According to PET-OMat-S (machine-learned potential), Y₂GeMoS₈ [No. 119] (-1% equibiaxial strain in (001)) has a volume per atom of 24.9 Å3/atom.

At the PET-OMat-S (machine-learned potential) level, AlBN₂ [No. 8] (+0.5% equibiaxial strain in (001)) shows a volume per atom of 8.9 Å3/atom.

At the rigid-ion Morse (force field) level, Al₂O₃ (aluminum oxide) [No. 148] shows a volume per atom of 8.6 Å3/atom. In the lab, Al2O3 (R-3c) shows a volume of 8.50 Å³/atom (diffraction).

At the DFT (PBEsol) level, FeCo₂B [No. 62] shows a volume per atom of 9.2 Å3/atom.

At the DFT (PBE) level, NiAl₆ [No. 139] shows a volume per atom of 15.1 Å3/atom.

At the r2SCAN+rVV10 level, CdI2-type titanium ditelluride shows a volume per atom of 27.3 Å3/atom. Measurements on it find a volume of 26.76 Å³/atom (diffraction).

According to PBE+D3(BJ), ordered In₀.₂₅Ga₀.₇₅Te₀.₅Se₀.₅ [No. 156] (-0.8% equibiaxial strain in (0001)) has a volume per atom of 28.1 Å3/atom.

According to DFT (PBE), FeCoSn₂ [No. 10] has a volume per atom of 17.5 Å3/atom.

According to DFT (PBEsol), AlB2-type titanium diboride [No. 191] has a volume per atom of 8.4 Å3/atom. In experiments on it, the volume is 8.55 Å³/atom (diffraction).

At the DFT (PBEsol) level, SnSiO4 [F-43m] (at 1.5 GPa) shows a volume per atom of 22.2 Å3/atom.

According to DFT (PBEsol), ordered CdS₀.₅Se₀.₅ [No. 156] (+1.5% equibiaxial strain in (112̄0)) has a volume per atom of 26.8 Å3/atom.

According to AM05, ordered Si₀.₅Ge₀.₅ [No. 51] (-2% equibiaxial strain in (010)) has a volume per atom of 20.9 Å3/atom.

At the SevenNet-0 (machine-learned potential) level, Sr₂FeTaO₆ [No. 123] (under uniaxial strain of -1.6% in the [100] direction) shows a volume per atom of 13.0 Å3/atom. Experimentally, unstrained Sr2FeTaO6 (P21/c) has a volume of 12.57 Å³/atom (diffraction).

At the CHGNet 0.3.0 (machine-learned potential) level, CoNi₃Si₄ [No. 6] (remark: doubtful: it relaxed to a cell whose proportions differ from the given one's by over 8%) shows a volume per atom of 12.0 Å3/atom.

According to DFT (PBE), AlTaO₄ (aluminum tantalate) [No. 36] has a volume per atom of 12.3 Å3/atom. In experiments on AlTaO4 (C2/m), the volume is 11.73 Å³/atom (diffraction).

According to DFT (PBE), HfMoO₅ [No. 6] (-3% equibiaxial strain in (001)) has a volume per atom of 13.4 Å3/atom.